DFT results

GdCu2P2 (space group I4/mmm) by SevenNet-l3i5 (machine-learned potential) → energy of formation -0.7 eV/atom
trigonal Zn6STe5 (space group P3m1, #156) by DFT-r2SCAN → energy of formation -0.6 eV/atom
CaCu4P2 (space group Cmmm) by DFT-PBEsol → energy of formation -0.4 eV/atom
monoclinic Ca2Nb2O7 (calcium pyroniobate) (space group C2/m, #12) by rSCAN (remark: doubtful: it includes the strain energy of another functional's geometry) → energy of formation -3.1 eV/atom; vs measured: Ca2Nb2O7 (P21): formation enthalpy -3346 kJ/mol (298.15 K)